First-principles data

At the DFT (r2SCAN) level, Li2MnN2 [Ibam] shows a V/N of 10.0 Å³ per atom.
At the DFT (r2SCAN) level, α-quartz silicon(IV) oxide (without spin polarization) shows a V/N of 12.7 Å³ per atom. In experiments on SiO2 (P3121), the volume is 12.62 Å³/atom (diffraction).
At the r²SCAN+rVV10 level, Ca4Sb2Te [I-42d] shows a V/N of 30.1 Å³ per atom.
According to DFT (r2SCAN), LiZr3Te6 [P-3m1] has a V/N of 29.5 Å³ per atom.
At the DFT (r2SCAN) level, TaPt2Be [P4/mmm] shows a V/N of 13.7 Å³ per atom.
According to r²SCAN+rVV10, Ag16ZnGa8Al7Te32 [I-4] has a V/N of 30.2 Å³ per atom.
At the DFT (r2SCAN) level, Hf7SiO16 [Pc] shows a V/N of 11.3 Å³ per atom.
According to DFT (r2SCAN), Ti2CoNi [P4/mmm] has a V/N of 13.3 Å³ per atom.
At the DFT (r2SCAN) level, Cu2ZnSnTe3Se [Cm] shows a V/N of 27.2 Å³ per atom.
At the DFT (r2SCAN) level, MoRu4Ga3 [I4/mmm] shows a V/N of 13.8 Å³ per atom.
At the DFT (r2SCAN) level, NbZn [Fd-3m] shows a V/N of 15.8 Å³ per atom.
According to r²SCAN+rVV10, Hg8Zn3NiTe12 [P1] has a V/N of 31.9 Å³ per atom.
According to DFT (r2SCAN), SmCu2Al [Pnma] has a V/N of 17.9 Å³ per atom.
According to DFT (r2SCAN), Zr4PtGa [P4/mcc] has a V/N of 20.4 Å³ per atom.
According to r²SCAN+rVV10, In5P3Te3 [Cm] has a V/N of 29.9 Å³ per atom.
At the r²SCANh level, Be8Sn7GeAs12P4 [P1] shows a V/N of 21.2 Å³ per atom.
According to r²SCAN+rVV10, Zr5C3N2 [R-3m] has a V/N of 12.6 Å³ per atom.
At the r²SCAN+U level, Mn2SiO4 [Pnma] shows a V/N of 11.6 Å³ per atom. As measured, it has a volume of 11.62 Å³/atom (diffraction).
According to DFT (r2SCAN), ThRhAl [P-62m] has a V/N of 20.5 Å³ per atom.
According to DFT (r2SCAN), Zr3Ru4In [R-3m] has a V/N of 17.0 Å³ per atom.
At the DFT (r2SCAN) level, AgNb3O8 [Ibam] shows a V/N of 11.2 Å³ per atom. In experiments on it, the volume is 11.16 Å³/atom (diffraction).
According to DFT (r2SCAN), Ca7Pd8GaTe8O48 [P1] has a V/N of 12.6 Å³ per atom.
According to DFT (r2SCAN), Ti27BN27 [R3m] (no spin) has a V/N of 9.5 Å³ per atom.
According to DFT (r2SCAN), RuCu48Sn15 [Fmm2] has a V/N of 13.9 Å³ per atom.